{"formula": "rhombohedral Ra2BiTaO6", "sg": "No. 155", "xc": "HSE06 hybrid DFT", "calculated minimum direct band gap [eV]": 3.05, "mass density [g cm⁻³]": 9.47, "decomposition energy ΔEd (compound minus competing phases) [meV atom⁻¹]": 29}
{"formula": "tetragonal DyTiGe", "sg": "No. 129", "xc": "DFT (PBE)", "remark": "4f moments left out", "maximum local moment m_max [μ_B]": 0.35, "net magnetization [T]": 0.04, "modulus of the electron spin polarization P(EF) [%]": 22, "FM stabilisation energy against the most favourable competing order [meV per magnetic atom]": 6, "lab value": "ordered moment = 9.4 μB (for Dy, give or take 0.2, at 2 K, by neutron diffraction, on a powder)"}